First-principles data

TiNi5 (F-43m)
functional: EAM (force field)
lowest optical phonon frequency at Γ (imaginary shown as negative): 29.05 cm-1

ordered Si$_{0.5}$Ge$_{2.5}$N$_{4}$ (Pm, no. 6)
functional: LDA
electron band mass: 0.32 mₑ

BiOBr (Pnma, no. 62), (001)-plane biaxial strain: +0.75%
functional: r2SCAN
lowest optical phonon frequency at Γ (imaginary shown as negative): 30.85 cm-1
direction-averaged optical dielectric constant: 5.697
mean long-wavelength refractive index: 2.387
experiment: BiOBr (layered BiOBr, P4/nmm): refractive index = 2.2 (nanostructure, at 1550 nm, in the basal plane, spectral ellipsometry)

ordered AlP$_{0.5}$As$_{0.5}$ (R3m, no. 160)
functional: PBE
length of lattice vector a: 3.972 Å
unit-cell edge length c: 19.46 Å
density: 2.995 g cm⁻³
mean distance to the closest neighbouring atom: 2.410 Å

ordered Ba$_{0.5}$Sr$_{0.5}$HfO$_{3}$ (Imm2, no. 44)
functional: MACE-MPA-0+D3(BJ) (machine-learned potential)
V/N: 14 A^3/atom

LuZrPt$_{4}$ (F-43m, no. 216)
functional: PET-OMat-S (machine-learned potential)
formation enthalpy: -1.0 eV atom⁻¹

Ge11C (P3m1)
functional: r2SCAN
D(E) averaged from about 0.4 eV below to about 0.4 eV above E$_{F}$: 0.068 states/eV per atom

Sc$_{2}$BiFeO$_{6}$ (R3, no. 146), (11-20)-plane biaxial strain: +4.5%
functional: PET-OMat-S (machine-learned potential)
V/N: 13 A^3/atom

ordered Cu$_{3}$Al$_{0.5}$Ga$_{0.5}$ (Pmm2, no. 25), under 10 GPa
functional: PBEsol
D(E) averaged from about 0.2 eV below to about 0.2 eV above E$_{F}$: 0.297 states/eV per atom

ordered In$_{0.4}$Ga$_{0.6}$Sb (R3m, no. 160), (0001)-plane biaxial strain: -1%
functional: PBE
V/N: 32 A^3/atom

27R-SiC, (0001)-plane biaxial strain: +2.4%
functional: MACE-MPA-0 (machine-learned potential)
E$_{strain}$: 21.16 meV/atom
mean biaxial stress (tension positive): 12.82 GPa

ordered Hf$_{0.5}$Ti$_{0.5}$Cl$_{4}$ (P2, no. 3)
functional: PET-OMat-S+D3(BJ) (machine-learned potential)
V/N: 26 A^3/atom

perovskite KNiF$_{3}$, (001)-plane biaxial strain: -3%
functional: HSE06
calculated energy gap: 6.1 eV
experiment: unstrained KNiF3 (cubic perovskite, Pm-3m): band gap = 6.2 eV (approximate value)

GaAlBN$_{3}$ (P3m1, no. 156), under 3 GPa
functional: PET-MAD-S 1.6 (machine-learned potential)
V/N: 9 A^3/atom

ordered TiSi$_{0.5}$Ge$_{0.5}$N$_{2}$O (P1, no. 1), (001)-plane biaxial strain: -0.5%
functional: PBEsol
remark: doubtful
harmonic average of the effective mass of holes over crystal directions: 1.819 mₑ

Cs2Ge2Br3I3 (Pmmm)
functional: PBE
electron band mass: 0.11 mₑ